First-principles data

crystal, space group, method, volume [Å³ per atom], experiment
BiCuP₂Se₆, R3̄, r²SCAN+rVV10, 25.2, "BiCuP2Se6 (P-31c): volume 24.57 Å³/atom (293 K, diffraction)"
KPd₂O₃, R3̄m, r²SCAN, 16.6, "volume 16.66 Å³/atom (293 K, diffraction)"
andalusite-type Al₂GeO₅, -, r²SCAN, 11.3, -
V2Te9, C2/c, r²SCAN+rVV10, 31.6, -
Mg2OS, Pmmn, r²SCAN, 13.9, -
1:2 ordered perovskite barium calcium niobate, -, r²SCAN, 14.7, -
KSn₂Br₅, I4/mcm, r²SCAN+rVV10, 30.8, -
stillwellite-type barium borophosphate, -, r²SCAN, 12.9, volume 12.92 Å³/atom (diffraction)
double perovskite Sr₂CdTeO₆, -, r²SCAN, 13.8, -
Na₄CdP₂, R3̄m, r²SCAN+rVV10, 25.9, -
CsZn₄(BO₃)₃, P2/c, r²SCAN, 13.1, -
r-BS, R-3m, r²SCAN+rVV10, 13.7, -